Pb₂STe (space group Pm, No. 6)
functional: DFT-PBE
mean electron effective mass: 0.71 electron masses

Sn2Ge3Si3 (space group Pm)
functional: SevenNet-0 (machine-learned potential)
bulk modulus: 56 GPa

TiNbCo₆ (space group P-6m2, No. 187), +0.75% shear strain between [0001] and [1-100]
functional: DFT-PBEsol
calculated band gap: 0.00 eV

Li3La (space group P4/mmm)
functional: SCAN
formation energy: 0.27 eV per atom

Hf₄ZrSe₁₀, 2D form, +4.8% biaxial strain in its plane
functional: HSEsol
calculated smallest direct gap: 1.793 eV

Mg₂PBr (space group R3m, No. 160), -3% biaxial strain in the (11-20) plane
functional: GLLB-SC
calculated smallest direct gap: 1.858 eV

CdSnSe₂ (space group P3m1, No. 156), on the lattice of CdZnSe2
functional: DFT (LDA)
lowest optical phonon at the zone centre (negative if imaginary): -56.33 cm⁻¹

Mg₃Zn₃S₅Te (space group P3m1, No. 156)
functional: DFT-r2SCAN
density: 3.416 g/cm³
mean distance to the nearest neighbour: 2.391 Å
lattice constant a: 4.001 Å
lattice constant c: 19.53 Å
mean distance from the Mg site to its 4 nearest neighbours: 2.469 Å

GaAs (space group R-3m, No. 166)
functional: DFT-PBE
density: 4.928 g/cm³
mean distance to the nearest neighbour: 2.494 Å
lattice constant a: 4.086 Å
lattice constant c: 20.23 Å
shortest distance from Ga to another atom: 2.509 Å
measured: GaAs (F-43m): density 5.32 g/cm³ (semi-insulating)

NbN (space group Fm-3m), at 10 GPa
functional: DFT-PBEsol
volume: 10.2 Å³ per atom
measured: NbN (Fm-3m) at ambient pressure: volume 10.47 Å³/atom (diffraction)

PbCdSe₂ (space group P3m1, No. 156)
functional: rev-vdW-DF2
lattice constant a: 4.179 Å
lattice constant c: 15.07 Å
density: 6.960 g/cm³
mean distance to the nearest neighbour: 2.776 Å

LaLuO3 (space group Pnma)
functional: DFT-PBE
volume: 14.7 Å³ per atom